Simulation summary

hexagonal AlRu3YSb (P-6m2, no. 187)
functional: GGA-PBEsol
E_form: -0.3 eV atom⁻¹

tetragonal CuSc3O (P4/mbm, no. 127)
functional: r²SCAN
volume per atom: 16 Å3/atom

orthorhombic Al2CuPd6 (Fmmm, no. 69)
functional: r²SCAN
Debye temperature ΘD from the average sound velocity: 339.9 K

cubic PtHf3 (Pm-3n, no. 223)
functional: TPSS
volume per atom: 19 Å3/atom

LaYScAlO6 (R3), +1.6% biaxial strain in the (0001) plane
functional: GGA-PBEsol
(0001) out-of-plane strain: -1.029 %

orthorhombic NbW3Si8 (Cmmm, no. 65)
functional: r²SCAN
E_form: -0.3 eV atom⁻¹

trigonal HgCdBeSe3 (P3m1, no. 156)
functional: HSE
cell length a: 4.109 angstrom
c: 10.27 angstrom
theoretical density: 6.181 g/cm^3
average nearest-neighbour interatomic distance: 2.442 angstrom
minimum first-shell distance around Se: 2.183 angstrom
d_max from Se to its first coordination shell: 2.635 angstrom

rhombohedral MoMn2N (R3m, no. 160)
functional: PET-OMat-S (machine-learned potential)
E_form: -0.1 eV atom⁻¹

tetragonal In2Ni3AgZr2 (P-4m2, no. 115), +3% strain applied along the [001] axis
functional: r²SCAN
D(E) averaged from about 0.2 eV below to about 0.2 eV above EF: 0.639 states/eV per atom
total energy per atom referenced to zero strain: 2.766 meV per atom
uniaxial stress σ (positive in tension): 1.965 GPa

cubic W2NbTa (Fm-3m, no. 225)
functional: vdW-DF2
calculated energy band gap: 0.0 eV

monoclinic Co5Ir (C2/m, no. 12)
functional: GGA-PBEsol
E_form: 0.1 eV atom⁻¹

monoclinic Pt5Cr (Pm, no. 6), -1.2% strain applied along the [010] axis
functional: PBEsol+DMFT
calculated energy band gap: 0.0 eV

Co8Pt (I4/mmm)
functional: EAM (force field)
G_Hill: 56.61 GPa
E_VRH: 153.7 GPa
C11: 282.8 GPa
C12: 95.06 GPa
C13: 161.9 GPa
C33: 215.9 GPa

trigonal Pt2Cu3Ti5 (P3m1, no. 156)
functional: HSE
calculated energy band gap: 0.0 eV

trigonal Hg2Mg2STe3 (P3m1, no. 156)
functional: MACE-MPA-0+D3(BJ) (machine-learned potential)
lowest q = 0 optical phonon frequency ν_opt (minus sign if imaginary): 21.43 cm-1

Cs4CdSc2Cl12 (R-3m), +2.25% shear strain between [11-20] and [1-100]
functional: HSE
average nearest-neighbour interatomic distance: 2.740 angstrom
minimum first-shell distance around Cs: 3.544 angstrom
d_max from Cs to its first coordination shell: 3.986 angstrom

monoclinic In2KTlO2 (Cm, no. 8), in the unit cell of CsKIn2O2
functional: HSE
calculated energy band gap: 0.4 eV

trigonal V2MnSrK2O8 (P-3m1, no. 164)
functional: PBEsol+DMFT
largest paramagnetic-state d-shell local moment at long times: 4.801 Bohr magnetons
highest instantaneous on-site magnetic moment of the d electrons: 4.822 Bohr magnetons

tetragonal PbRu2La2Si (P4mm, no. 99)
functional: HSE
D(E) averaged from about 0.2 eV below to about 0.2 eV above EF: 0.700 states/eV per atom

ZrV5C4 (P3m1), on the lattice of ZrTi5C4
functional: rev-vdW-DF2
remark: doubtful: a control may not isolate what it is meant to, or may not be quite as described
D(E) averaged from about 0.2 eV below to about 0.2 eV above EF: 0.796 states/eV per atom

tetragonal BiNdSbO4Cl (I4/mmm, no. 139)
functional: MACE-MPA-0 (machine-learned potential)
E_form: -2.2 eV atom⁻¹

NaCuS (P63/mmc)
functional: GGA-PBEsol
calculated energy band gap: 0.3 eV

trigonal Zn5Hg3S6Te2 (P3m1, no. 156), +1% strain applied along the [0001] axis
functional: revPBE0
calculated smallest direct gap: 1.228 eV
total energy per atom referenced to zero strain: 0.707 meV per atom
uniaxial stress σ (positive in tension): 0.938 GPa

C18H10Cl2N2 (P21/c)
functional: HSE06+D3
remark: doubtful
me*: 3.25 m₀

orthorhombic GaAlIn2Sc8 (Imm2, no. 44), (100) plane strained biaxially by +4.5%
functional: r²SCAN+SOC
D(E) averaged from about 0.4 eV below to about 0.4 eV above EF: 1.074 states/eV per atom

tetragonal AuHfSi2 (P4/nmm, no. 129)
functional: rev-vdW-DF2
D(E) averaged from about 0.2 eV below to about 0.2 eV above EF: 0.403 states/eV per atom

orthorhombic Co2OS (Pmmn, no. 59)
functional: r²SCAN
E_form: -0.5 eV atom⁻¹

hexagonal Pb3Si3N8 (P-6, no. 174)
functional: GW (G0W0@r²SCAN)
calculated energy band gap: 1.1 eV

trigonal PtLaSbO6 (P312, no. 149)
functional: r²SCAN+rVV10
calculated energy band gap: 2.8 eV

tetragonal Sr4Sb2O (I4mm, no. 107)
functional: HSEsol
calculated smallest direct gap: 1.609 eV

triclinic C10H22MnN4O16P4 (P-1, no. 2), under 5 GPa
functional: HSEsol
maximum local spin moment: 4.371 Bohr magnetons

cubic MnGe (P2_13, no. 198), +3% strain applied along the [001] axis
functional: AM05
magnetic moment: 1.0 Bohr magnetons per atom
experimental value: unstrained MnGe (cubic B20 (FeSi type), P213): saturation moment per atom 1 μB (ceramic, high-field magnetisation)